First-principles data

LiLuO₂ [No. 141]
functional: TASK
average electron effective mass: 0.64 m₀

Na3Mn2BiO6 [C2], +1.5% biaxial strain in the (001) plane
functional: r2SCAN meta-GGA
average electron effective mass: 1.73 m₀

Cd₂PbSe₂Te [No. 156]
functional: DFT-LDA
average electron effective mass: 0.16 m₀

C₇H₈S [No. 4]
functional: HSE06+D3
average electron effective mass: 1.41 m₀

BaSe₄SrTl₄ [No. 10]
functional: r2SCAN+rVV10
average electron effective mass: 0.45 m₀

Cd2SnO4 [Fddd]
functional: SG4
average electron effective mass: 0.13 m₀
measured: Cd2SnO4 (alloy, Fd-3m): electron mass = 0.33 m_e (film, conductivity)

N [No. 2], uniaxially strained by -1.5% along [010]
functional: GAM
average electron effective mass: 1.36 m₀

GeO₄Sn [No. 65], ε_biax = -1.2% in the (100) plane
functional: DFT (PBEsol)
average electron effective mass: 0.20 m₀